{"compound": "Li2ZnSiS4", "space_group": "Pmn21", "method": "HSE06 hybrid DFT", "calculated Eg^dir [eV]": 4.15}
{"compound": "RuAlSi2P5", "space_group": "P1", "method": "r2SCAN meta-GGA", "calculated Eg^dir [eV]": 1.53}
{"compound": "EuICl", "space_group": "Pmmn", "method": "HSE06 hybrid DFT", "calculated Eg^dir [eV]": 3.41}
{"compound": "Li2CdSi2Te2Se4", "space_group": "Fdd2", "method": "r2SCANh", "calculated Eg^dir [eV]": 3.04, "calculated energy gap including spin-orbit interaction [eV]": 2.77, "volumetric mass density [g cm⁻³]": 4.26, "E_compound − E_competing phases [meV atom⁻¹]": 30}
{"compound": "Be3SiPS2Cl3", "space_group": "I212121", "method": "HSE06 hybrid DFT", "calculated Eg^dir [eV]": 4.35}
{"compound": "SnMgLi2Se4", "space_group": "Pmn21", "observed": "band gap 2.62 eV (orthorhombic diamond-like, powder, 300 K, UV-vis-NIR diffuse reflectance)", "method": "HSE06 hybrid DFT", "calculated Eg^dir [eV]": 2.65, "calculated energy gap including spin-orbit interaction [eV]": 2.53}
{"compound": "chalcopyrite CuBSe2", "method": "r2SCANh", "calculated Eg^dir [eV]": 2.30, "volumetric mass density [g cm⁻³]": 5.72, "E_compound − E_competing phases [meV atom⁻¹]": 3}
{"compound": "Ca3CdO4", "space_group": "I4/mmm", "method": "HSE06 hybrid DFT", "calculated Eg^dir [eV]": 4.09, "volumetric mass density [g cm⁻³]": 4.54}
{"compound": "V2TiO7", "space_group": "C2/m", "method": "HSE06 hybrid DFT", "calculated Eg^dir [eV]": 2.70}
{"compound": "ZrZnSe2S", "space_group": "P-3m1", "method": "HSE06 hybrid DFT", "calculated Eg^dir [eV]": 1.91, "calculated energy gap including spin-orbit interaction [eV]": 1.13}
{"compound": "TiGe2O6", "space_group": "Pmn21", "method": "HSE06 hybrid DFT", "calculated Eg^dir [eV]": 3.36, "calculated energy gap including spin-orbit interaction [eV]": 3.36}
{"compound": "Bi8Ge6O25", "space_group": "P1", "method": "HSE06 hybrid DFT", "calculated Eg^dir [eV]": 4.62, "calculated energy gap including spin-orbit interaction [eV]": 4.19, "volumetric mass density [g cm⁻³]": 6.81, "E_compound − E_competing phases [meV atom⁻¹]": 43}